{"compound": "K3Cu2O4", "space_group": "Cmcm", "method": "HISS", "remark": "doubtful", "calculated maximum gap around the Fermi energy [eV]": 2.377}
{"compound": "LuAlO3", "space_group": "Imma", "system": "neutral O vacancy (3-fold site), 40-atom cell", "method": "HSE06", "calculated maximum gap around the Fermi energy [eV]": 3.303, "calculated energy gap between occupied and unoccupied states [eV]": 2.873}
{"compound": "InGaAl4P6", "space_group": "P3m1", "system": "neutral In-on-P antisite defect (site 5 of 6), 36-atom supercell", "method": "HSE06", "remark": "doubtful: the moment doesn't fit the electron count, so bands are partly filled on this k-mesh", "calculated maximum gap around the Fermi energy [eV]": 0.580, "calculated energy gap between occupied and unoccupied states [eV]": 0.000, "net magnetic moment of the simulation cell (spin only) [Bohr magnetons]": 1, "highest spin magnetic moment among all atomic sites [Bohr magnetons]": 0.185}
{"compound": "PNO", "space_group": "I212121", "system": "substitutional As on the P site, 1 of 12 replaced", "method": "r2SCAN+D3(BJ)", "calculated maximum gap around the Fermi energy [eV]": 4.822, "calculated energy gap between occupied and unoccupied states [eV]": 4.822}
{"compound": "Ga6PAs3Sb2", "space_group": "C2", "system": "substitutional In on the Ga site (next to 2 As, 1 P and 1 Sb), 1 of 24 replaced", "method": "HSE06", "calculated maximum gap around the Fermi energy [eV]": 0.874, "calculated energy gap between occupied and unoccupied states [eV]": 0.874}
{"compound": "2H delafossite AgAlO2", "method": "r²SCAN", "calculated maximum gap around the Fermi energy [eV]": 1.906, "calculated energy gap between occupied and unoccupied states [eV]": 1.906, "observed": "AgAlO2 (Pna21): band gap = 2.83 eV"}
{"compound": "CsKNa2Te2", "space_group": "P4mm", "system": "substitutional Br on the Te site (site 2 of 2), 1 of 8 replaced", "method": "SCAN", "calculated maximum gap around the Fermi energy [eV]": 2.188, "calculated energy gap between occupied and unoccupied states [eV]": 0.000}
{"compound": "Na2CdSTe", "space_group": "P3m1", "system": "substitutional Zn on the Cd site, 1 of 9 replaced", "method": "M08-SO", "calculated maximum gap around the Fermi energy [eV]": 3.763, "calculated energy gap between occupied and unoccupied states [eV]": 3.763}